According to WC, Na2SnO3 (space group C2/c, monoclinic) (remark: doubtful: it includes the strain energy of another functional's geometry) has a ΔEf of -1.78 eV per atom. When Na2SnO3 (phase not stated) is measured, the formation enthalpy is -276 kcal/mol (298 K). According to PBE+D3(BJ), a 2D sheet of Bi3SbSe3Te3 (space group Cm, monoclinic) (number of layers: 1) (remark: doubtful) has an electron affinity χ of 4.55 eV. According to PBE, magnesite (MgCO3) has a length of lattice vector a of 4.685 angstrom and a unit-cell parameter c of 15.18 angstrom. In experiments on it, a = 4.633, c = 15.013 Å (magnesite, single crystal, natural crystal). At the PBEsol level, HfTiNbN3 (space group I4mm, tetragonal) shows a mean atomic volume of 10.5 A^3/atom. At the PBEsol level, a neutral carbon-on-tungsten antisite (C_W) (site 2 of 2) in WSiC2 (space group P3m1, trigonal) (biaxially strained by -0.5% in the (0001) plane (ordered-cell indices), supercell of 32 atoms) shows a density of states within about 0.4 eV of the Fermi energy of 0.300 states/eV per atom. At the revPBE level, the (001) surface of GeSnO4 (space group P21/c) (5.1 Å film) (remark: doubtful: it includes the strain energy of another functional's geometry) shows a γ_surf of 1.04 J m-2. At the r2SCAN level, the (010) surface plane of CuAl3 (space group C2/m, monoclinic) (film 8.3 angstroms in thickness) shows a work function Φ of 4.13 eV. According to PBEsol, the (010) surface plane of ordered TaAs0.5P0.5 (space group Imm2, orthorhombic) (film 8.5 angstroms in thickness) has an avg. NN distance rNN of 2.512 angstrom, a z_max − z_min of the slab's atomic positions of 7.053 angstrom and a shortest interatomic distance of 2.443 angstrom. At the revTPSS level, the (001) surface plane of cassiterite (SnO2) (film 8.0 angstroms in thickness) shows an ionization potential (IP) of 6.42 eV. As measured, SnO2 (rutile, P42/mnm) has an ionisation energy of 8.5 eV. At the PBEsol level, a film, in (110) orientation, of CuAl (ca. 10 Å thick, outermost aluminum exchanged for gold) shows a work function Φ of 4.67 eV. At the PBE+D3(BJ) level, a 2D sheet of 1T-TiSe2 (space group P-3m1, trigonal) (5 monolayers) shows an avg. NN distance rNN of 2.543 angstrom, a distance between the outermost atomic planes of 26.75 angstrom and a mean layer spacing of 5.903 angstrom. According to MACE-MPA-0 (machine-learned potential), Br substituting for Te (site 1 of 4) in NbWSe2Te2 (space group P3m1) (1 in 12) (remark: doubtful: it includes the strain energy of another functional's geometry) has a substitutional energy of 0.45 eV. At the PBEsol level, a neutral In-on-Sb antisite (site 1 of 2) in a sheet of ScInSb2Te6 (20-atom cell, from the pure elements) shows a formation enthalpy of -0.24 eV. According to PBE, the (100) surface plane of PbS2 (space group I4/mcm, tetragonal) (film 9.1 angstroms in thickness) has an ionization potential (IP) of 4.47 eV. At the PBEsol level, the neutral molybdenum vacancy (V_Mo) (site 2 of 2) in MoAs (space group P6_3/mmc, hexagonal) (molybdenum-rich, 32 atoms/cell) shows a formation enthalpy of 0.29 eV. At the PET-MAD-S 1.6 (machine-learned potential) level, the (110) surface plane of sphalerite-type CdTe (film 7.0 angstroms in thickness) shows a γ_surf of 0.32 J m-2. According to MACE-MPA-0 (machine-learned potential), RbLiO (space group P6_3/mmc, hexagonal) has a mean atomic volume of 15.9 A^3/atom. When RbLiO (Pnma) is measured, the volume is 17.11 Å³/atom (diffraction). At the PBEsol level, a neutral antimony-on-bismuth antisite (Sb_Bi) (site 2 of 3) in a sheet of Bi3SbTe6 (simulation box of 20 atoms) shows an ionization potential (IP) of 5.32 eV. At the HSE06 level, a film, in (001) orientation, of TiO2 (ca. 14 Å thick, outermost oxygen exchanged for selenium) shows a theoretical band gap Eg of 2.64 eV. According to PBE, the (11-20) surface of Fe3Co2Ni (space group P-3m1) (6.0 Å film) has a magnetization M of 2.14 μB per atom. At the PBEsol level, ordered Ga0.75Al0.25P0.5As0.5 (space group Cm, monoclinic) shows a shortest interatomic distance of 2.357 angstrom. According to r2SCAN, the (11-20) surface of SrCuSb (space group P63/mmc) (4.5 Å film) has an ionization potential (IP) of 3.95 eV. According to LDA, the (100) surface of CaMgH4 (space group P21/m) (17.3 Å film) has a γ_surf of 1.12 J m-2. At the PBEsol level, a neutral O vacancy (site 5 of 6) in Al3GaO6 (space group Cm) (40-atom cell, from the pure elements) (remark: doubtful: it includes the strain energy of another functional's geometry) shows a formation enthalpy of 6.55 eV.